At the r2SCAN+rVV10 level, Cs4Cr6S7 (Pm) shows a computed E_gap of 0.33 eV. According to HSE06 with spin-orbit coupling, Ag2 Ra1 Sn1 Te4 (#23) has a computed E_gap of 0.34 eV. At the DFT-r2SCAN level, C2 N1 Ta3 (#164) shows a mass density of 14.66 g/cm³, an energy above the convex hull of competing phases of 112 meV per atom, an atomisation energy per atom of 8.11 eV per atom and a DOS at EF of 0.34 per eV per atom. In experiments on Au1 F4 Na1 (KBrF4 type, I4/mcm), the density is 5.88 g/cm³ (powder, X-ray density). At the DFT-r2SCAN level, Au1 F4 Na1 (#124) shows a mass density of 5.69 g/cm³, an energy above the convex hull of competing phases of 67 meV per atom and an atomisation energy per atom of 3.18 eV per atom. At the DFT-r2SCAN level, Li1 O3 Ru1 (#148) shows a volume per atom of 9.7 Å^3/atom. According to r2SCAN+U, Cr3 O6 Ti1 (#1) has a shear modulus of 101 GPa and a Young's modulus of elasticity of 263 GPa. As measured, AgBiSe2 (P-3m1) has a formation enthalpy of -94.1 kJ/mol (298 K, EMF). At the r2SCAN+rVV10 level, beta-AgBiSe2 shows a formation energy per atom of -0.33 eV per atom. At the r2SCAN+U level, K1 Ni1 O2 (#122) shows a magnetization M of 0.00 μ_B/atom. According to HSEsol, Ag1 As1 Ba1 (#194) has a magnetization M of 0.00 μ_B/atom. According to DFT-r2SCAN, KAg4F4 (Cmmm) (no spin) has a mass density of 6.39 g/cm³, an atomisation energy per atom of 3.21 eV per atom and a DOS at EF of 0.076 per eV per atom. At the DFT-r2SCAN level, Co1 Ga4 Th1 (#63) shows a formation energy per atom of -0.46 eV per atom. At the DFT-r2SCAN level, Li3 P1 S4 (#215) shows a formation energy per atom of -1.02 eV per atom. At the DFT-HSE06 level, B3 F15 Ho2 (#194) shows a mass density of 2.62 g/cm³ and an energy above the convex hull of competing phases of 71 meV per atom. At the G0W0@HSE06 level, CdVF4 (P21/c) (start: HSE06) shows a G₀W₀(HSE06) fundamental gap of 3.35 eV, a smallest direct QP gap between same-spin bands from one-shot GW on HSE06 of 3.39 eV, a CBM spin splitting ΔE_CBM (G₀W₀/HSE06) of 0.09 eV and an energy separation between spin-up and spin-down valence band maxima from one-shot GW on HSE06 of 4.92 eV. At the DFT-r2SCAN level, Pt1 Sc2 Tc1 (#225) shows a mass density of 9.39 g/cm³, an energy above the convex hull of competing phases of 50 meV per atom, an atomisation energy per atom of 5.79 eV per atom and a DOS at EF of 0.55 per eV per atom. In experiments on Sr (Fm-3m), the volume is 56.32 Å³/atom (diffraction). At the r2SCAN+rVV10 level, fcc Sr (spin polarisation off) shows a volume per atom of 55.7 Å^3/atom. According to DFT-PBE, NaMn3Ru3P4 (P-6m2) has a formation energy per atom of -0.52 eV per atom. Experimentally, Cs2 F6 Ge1 (Fm-3m) has a density of 4.1 g/cm³ (I1_1). According to DFT-HSE06, Cs2 F6 Ge1 (#225) has a computed lowest direct bandgap of 8.62 eV, a mass density of 3.95 g/cm³ and an energy above the convex hull of competing phases of -68 meV per atom. According to DFT-PBE, Ga1 Li4 (#87) has a formation energy per atom of -0.19 eV per atom. According to DFT-HSE06, Hg2 O4 S1 (#13) has a computed E_gap of 3.20 eV. According to DFT-r2SCAN, CsV3Sn3Sb2 (P3m1) has a mass density of 5.81 g/cm³, an atomisation energy per atom of 3.52 eV per atom and a DOS at EF of 0.396 per eV per atom. At the r2SCAN+rVV10 level, Nd4C6H3 (I-43d) shows a formation energy per atom of -0.31 eV per atom. At the r2SCAN+rVV10 level, Br1 H5 O2 (#12) shows a formation energy per atom of -0.93 eV per atom. According to DFT-r2SCAN, B4 Gd1 Ta1 (#191) has a volume per atom of 10.5 Å^3/atom.